## CdPb₂Zn₂Se₅ (R3m), fixed CdHg₂Zn₂Se₅ cell
r2SCAN results
remark: without LO-TO splitting
top zone-centre optical mode: 252 1/cm

## Ge4C (R3m)
PBEsol results
remark: without LO-TO splitting
top zone-centre optical mode: 630 1/cm

## Mn₄Pd₄BiSb₃ (P4̄3m)
PBEsol results
remark: without LO-TO splitting
top zone-centre optical mode: 209 1/cm

## ZrTiGe₂ (P2/m)
PBEsol results
remark: without LO-TO splitting
top zone-centre optical mode: 275 1/cm

## Ti₃MoSi₂ (Fmm2), +2% strain along [010], no Poisson relaxation
r2SCAN results
remark: without LO-TO splitting
top zone-centre optical mode: 453 1/cm

## Mg₄SSeTe₂ (P3m1)
r2SCAN results
remark: without LO-TO splitting
top zone-centre optical mode: 369 1/cm

## Hf₂TiRh (P4/mmm), fixed Hf₂MnRh cell
PET-OMat-S (machine-learned potential) results
remark: without LO-TO splitting
top zone-centre optical mode: 264 1/cm

## BeZnGe₂As₄ (I4̄), uniaxial strain ∥ [110]: -0.5%
r2SCAN results
remark: without LO-TO splitting
top zone-centre optical mode: 511 1/cm

## MnAlF₅ (Immm), biaxially strained by +2.4% in the (100) plane
HSE06 results
remark: without LO-TO splitting
top zone-centre optical mode: 700 1/cm

## GaBr₂I (P1̄), at 4 GPa
HSE06+D3 results
remark: without LO-TO splitting
top zone-centre optical mode: 325 1/cm

## 3R-AgGaO₂, uniaxial strain ∥ [112̄0]: +1%
r2SCAN results
remark: without LO-TO splitting
top zone-centre optical mode: 668 1/cm
observed: unstrained AgGaO2 (3-layer polytype, R-3m): highest zone-centre phonon = 674 cm⁻¹ (powder, Raman)

## CuO (P4₂/mmc), -2.4% strain along [100], no Poisson relaxation
HSE06 results
remark: without LO-TO splitting
top zone-centre optical mode: 538 1/cm
observed: unstrained CuO (monoclinic tenorite, C2/c): highest zone-centre phonon = 633.5 cm⁻¹ (powder, in situ Raman)

## In₃Al₂P₂As₃ (R3m)
B3LYP results
remark: without LO-TO splitting
top zone-centre optical mode: 424 1/cm

## Ti₂TaBi (P4/mmm)
PBEsol results
remark: without LO-TO splitting
top zone-centre optical mode: 239 1/cm

## Ca₄AsSeSCl (I4̄m2), uniaxial strain ∥ [100]: +1%
r2SCAN+D3(BJ)-ATM results
remark: without LO-TO splitting
top zone-centre optical mode: 235 1/cm

## Sc2AlTl (Fm-3m)
r2SCAN results
remark: without LO-TO splitting
top zone-centre optical mode: 239 1/cm

## Ga₇NP₆ (I4̄m2)
PET-OMAD-S (machine-learned potential) results
remark: without LO-TO splitting
top zone-centre optical mode: 465 1/cm

## PbCdSn₂Se₄ (P2/m), biaxially strained by +0.8% in the (001) plane
LDA results
remark: without LO-TO splitting
top zone-centre optical mode: 153 1/cm

## CuF₃ (P6₃22), biaxially strained by -1% in the (101̄0) plane
r2SCAN results
remark: without LO-TO splitting
top zone-centre optical mode: 544 1/cm

## Nb₂Mn (I4/mmm)
HSE06 results
remark: without LO-TO splitting
top zone-centre optical mode: 289 1/cm

## B2 MnPd (Pm3̄m)
r2SCAN results
remark: not the ground state; without LO-TO splitting
top zone-centre optical mode: 204 1/cm

## β-Sn (I4₁/amd), uniaxial strain ∥ [100]: -3.6%
HSE12s results
remark: without LO-TO splitting
top zone-centre optical mode: 132 1/cm
observed: Sn (β-Sn, I41/amd): highest zone-centre phonon = 126.6 cm⁻¹ (Γ5 mode, zero-pressure value of fit to pressure data, Raman spectroscopy)

## AgCu₂AsTe₄ (I4̄2m)
MACE-MPA-0 (machine-learned potential) results
remark: without LO-TO splitting
top zone-centre optical mode: 177 1/cm

## tetragonal YNbO4 (I41/a), +1.5% uniaxial strain along [001]
PBEsol results
remark: without LO-TO splitting
top zone-centre optical mode: 787 1/cm
observed: unstrained YNbO4 (M fergusonite (monoclinic), C2/c): highest zone-centre phonon = 815 cm⁻¹ (powder, Raman-active modes only, Raman spectroscopy)